Simulation summary

| compound | space group | method | volume [Å³/atom] | measured |
|---|---|---|---|---|
| BaZn2Ge2 | No. 139 | DFT-r2SCAN | 22 | - |
| Sc6NiBi2 | P-62m | DFT-r2SCAN | 23 | - |
| ScFeRu | Imma | DFT-r2SCAN | 16 | - |
| RbCrUO6(OH)·H2O | No. 14 | DFT-r2SCAN | 14 | volume 14.31 Å³/atom (296 K, diffraction) |
| Rb2GaNp3O12 | No. 166 | DFT-r2SCAN | 17 | - |
| Ba3Pt4As4 | No. 71 | DFT-r2SCAN | 24 | - |
| CoNi5Ir6 | No. 71 | DFT-r2SCAN | 13 | - |
| Li4CoF7 | No. 44 | r2SCAN+U | 12 | - |
| Tl2CaNiF6 | Fm-3m | r2SCAN+U | 15 | - |
| RbY2AgTe4 | No. 63 | r2SCAN+rVV10 | 33 | - |
| Y5RhPt2 | No. 55 | DFT-r2SCAN | 25 | - |
| Nd3CuSnS7 | No. 173 | DFT-r2SCAN | 23 | - |
| La6Ag5Al | No. 65 | DFT-r2SCAN | 28 | - |
| Mg2ZnGa | No. 38 | DFT-r2SCAN | 18 | - |
| Ti6FeTe2 | P-62m | DFT-r2SCAN | 17 | - |
| C9H11O3N | P1 | r2SCAN+rVV10 | 9 | volume 9.32 Å³/atom (173 K, diffraction) |
| Y5Ru2Rh | No. 140 | DFT-r2SCAN | 24 | - |
| NaScSn2F8 | No. 2 | r2SCAN+rVV10 | 16 | - |
| ordered Hf0.5Zr0.5Ga | No. 109 | DFT-r2SCAN | 19 | - |
| NaCa2ScTe4 | No. 10 | r2SCAN+rVV10 | 30 | - |
| Rb6CaO4 | No. 186 | DFT-r2SCAN | 23 | - |
| YAl4 | No. 74 | DFT-r2SCAN | 19 | - |
| NbNi2Te2Se | P21/m | r2SCAN+rVV10 | 22 | - |
| LaHfAs2 | R-3m | DFT-r2SCAN | 24 | - |